Measurements on unstrained Nb3B4 (Immm) find a band gap of 0 eV (metallic, no gap). When Nb3B4 (space group Immm) (under +4.5% shear between [010] and [001]) is calculated with HISS, the theoretical VBM–CBM gap is 0.00 eV.
We ran hybrid DFT (HSE06) on KCd2AlSe4 (space group I-4) (under 2 GPa) and found that its theoretical VBM–CBM gap is 2.03 eV.
When ordered Mg0.5Zn0.5S (space group Pna21) is calculated with DFT (PBEsol), the theoretical VBM–CBM gap is 2.77 eV.
In experiments on unstrained ZnSiP2 (I-42d), the band gap is 2.07 eV (experimental pseudodirect gap quoted from Landolt-Börnstein). When chalcopyrite ZnSiP2 (space group I-42d) (+2% biaxial strain in the (100) plane, other dimensions held) is calculated with DFT (r2SCAN), the theoretical VBM–CBM gap is 1.65 eV.